Comparing methods with experiment: lattice constant a

natrotantite (Na2Ta4O11): expt.: 6.209 Å (natrotantite); 6.198 Å (natrotantite); 6.208 Å (hexagonal) | calculated: PBE+D3 6.227 Å; revPBE+D3 6.229 Å; HSE 6.197 Å; vdW-DF-cx 6.209 Å; DFT-LDA 6.142 Å; GGA-PBE 6.267 Å; r²SCAN 6.212 Å; MS2 6.198 Å
G-phase Sc6Co16Si7: expt.: 11.438 Å (Mg6Cu16Si7 type) | calculated: GGA-PBE 11.38 Å
Zr2TlC (P63/mmc): expt.: 3.36 Å (M2AX (211 MAX phase)) | calculated: GGA-PBEsol 3.34 Å; r²SCAN 3.38 Å
anti-ReO3-type Na3N: expt.: 4.725 Å (293 K, diffraction) | calculated: GGA-PBEsol 4.695 Å; r²SCAN 4.709 Å
Zr5Pt3 (P63/mcm): expt.: 8.182 Å (hexagonal Mn5Si3-type, 300 K, powder XRD) | calculated: r²SCAN 8.273 Å
T-YNbO4: expt.: 5.186 Å (scheelite type); 5.16 Å (fergusonite-(Y), scheelite type) | calculated: GGA-PBEsol 5.17 Å; GGA-PBE 5.231 Å; r²SCAN 5.199 Å; HSE 5.185 Å
BiI3 (P-31m): expt.: 7.5 Å (bimolecular hexagonal cell, electron diffraction) | calculated: PBE+D3(BJ) 7.511 Å
tetragonal TaRu: expt.: 3.02 Å (diffraction) | calculated: GGA-PBE 3.056 Å; r²SCAN 3.049 Å; GGA-PBEsol 3.024 Å